When half-Heusler HfNiSi is calculated with DFT (PBE), the a-axis lattice constant is 5.783 Å, the calculated density is 9.110 g cm⁻³, the average nearest-neighbour interatomic distance is 2.504 Å, the shortest Ni–X distance (X in the first shell) is 2.504 Å and the longest Ni bond length in the first coordination shell is 2.504 Å.
We ran DFT (PBEsol) on a sheet of AgBr and found that its ionization potential (IP) is 6.32 eV.
We ran rSCAN on rhombohedral GaBP2 [R3m, rhombohedral] (-1% uniaxial strain along [0001]) and found that its calculated direct gap Eg,dir is 1.385 eV.
When CuAu-I ordered In0.5Ga0.5As is calculated with DFT (PBEsol), the average volume per atom is 25.5 Å^3/atom.
When orthorhombic DyCoB4 [Pbam, orthorhombic] is calculated with DFT (PBE), the average volume per atom is 9.5 Å^3/atom.
We ran DFT (PBEsol) on monoclinic RuCoNi2Ge4 [Pm, monoclinic] (+3% biaxial strain in the (001) plane, other dimensions held) and found that its electronic DOS in a window of about ±0.4 eV centered on the Fermi energy is 0.488 states/eV per atom, its strain energy per atom is 27.29 meV/atom and its average in-plane stress (tensile positive) is 10.00 GPa.
When Mo2Se3Te [P3m1] (-1% biaxial strain in the (0001) plane) is calculated with PBE+D3(BJ), the out-of-plane strain normal to (0001) is 0.423 %.
When tetragonal YSc2InN4 [I-4m2, tetragonal] is calculated with DFT (PBEsol), the average volume per atom is 12.3 Å^3/atom.
When CsI (Pm-3m) is measured, the band gap is 6.2 eV. We ran DFT (PBE) on CsCl-type cesium iodide and found that its calculated direct gap Eg,dir is 3.785 eV.
When tetragonal Ga2Al2NSb3 [P-4m2, tetragonal] is calculated with DFT (PBE) (remark: doubtful: it includes the strain energy of another functional's geometry), the formation energy per atom is 0.10 eV atom⁻¹.
When La3Ni2B2N3 (I4/mmm) is measured, the volume is 14.30 Å³/atom (diffraction). We ran DFT-LDA on tetragonal La3Ni2B2N3 [I4/mmm, tetragonal] and found that its average volume per atom is 13.5 Å^3/atom.
We ran PET-OMAD-S (machine-learned potential) on orthorhombic Ag3Ga3Sn2 [Pmm2, orthorhombic] (remark: without LO-TO splitting) and found that its highest optical phonon frequency at Γ is 165 cm⁻¹.